According to DFT (PBEsol), BeSc₂As (Pmmn, orthorhombic) has a volume of 18.5 Å3/atom.
At the DFT (r2SCAN) level, Nb₄Pt₂N₃ (R3̄m, rhombohedral) shows a volume of 12.6 Å3/atom.
At the DFT (r2SCAN) level, Bi₂₅RhMg₂₄Li₂Na₂₆ (P2, monoclinic) shows a volume of 28.5 Å3/atom.
At the DFT (r2SCAN) level, silver metaniobate (P2₁/c, monoclinic) shows a volume of 12.5 Å3/atom. In the lab, AgNbO3 (Pbcm) shows a volume of 12.15 Å³/atom (292 K, diffraction).
According to DFT (r2SCAN), SnPt₄Pd₄ (I4/mmm, tetragonal) has a volume of 15.5 Å3/atom.
According to r²SCAN+rVV10, CaSc7In8Te16 (P-1) has a volume of 30.2 Å3/atom.
At the hybrid DFT (HSE06) level, pyrochlore lutetium dititanate shows a volume of 11.3 Å3/atom.
At the DFT (r2SCAN) level, Pd₂Li₂B (P4/mbm, tetragonal) shows a volume of 13.4 Å3/atom.
According to r²SCAN+rVV10, Li6MgTe4 (R-3m) has a volume of 23.1 Å3/atom.
At the r²SCAN+U+rVV10 level, Mn₂CaSi₄O₁₂ (P1̄, triclinic) shows a volume of 12.1 Å3/atom.
According to DFT (r2SCAN), Ti₂YCeBa₂N₆ (P2₁, monoclinic) has a volume of 17.0 Å3/atom.
According to r²SCAN+rVV10, LuAcS3 (Pnma) has a volume of 25.1 Å3/atom.
At the r²SCAN+rVV10 level, Pb₃Te₄ (R3̄m, rhombohedral) shows a volume of 33.9 Å3/atom.
At the DFT (r2SCAN) level, Sc2Co2Sn (P4/mbm) shows a volume of 17.2 Å3/atom.
According to DFT (r2SCAN), Pt₂GeSb (Pmmn, orthorhombic) has a volume of 19.0 Å3/atom.
According to DFT (r2SCAN), Sn₃Zr₉C₈ (R3̄m, rhombohedral) has a volume of 15.3 Å3/atom.
According to DFT (r2SCAN), Ir₃Si (P4/mbm, tetragonal) (no spin) has a volume of 13.7 Å3/atom.
At the DFT (r2SCAN) level, Cu₃Mn (Pm3̄m, cubic) shows a volume of 12.4 Å3/atom.
At the DFT (r2SCAN) level, GaTlO₂ (Ima2, orthorhombic) shows a volume of 15.7 Å3/atom.
At the r²SCAN+rVV10 level, OsIr₃Sb₃Te₂S₃ (R3, rhombohedral) shows a volume of 19.5 Å3/atom.
At the DFT (r2SCAN) level, MgNa₂B₄ (R3̄m, rhombohedral) shows a volume of 13.0 Å3/atom.
At the DFT (r2SCAN) level, ZrCa₂O₃ (P6₃/mmc, hexagonal) shows a volume of 12.9 Å3/atom.
At the DFT (r2SCAN) level, TaCu7P4 (P-43m) shows a volume of 14.2 Å3/atom.
According to DFT (r2SCAN), CuRe₃Mo₄Hf₄ (P3m1, trigonal) has a volume of 17.2 Å3/atom.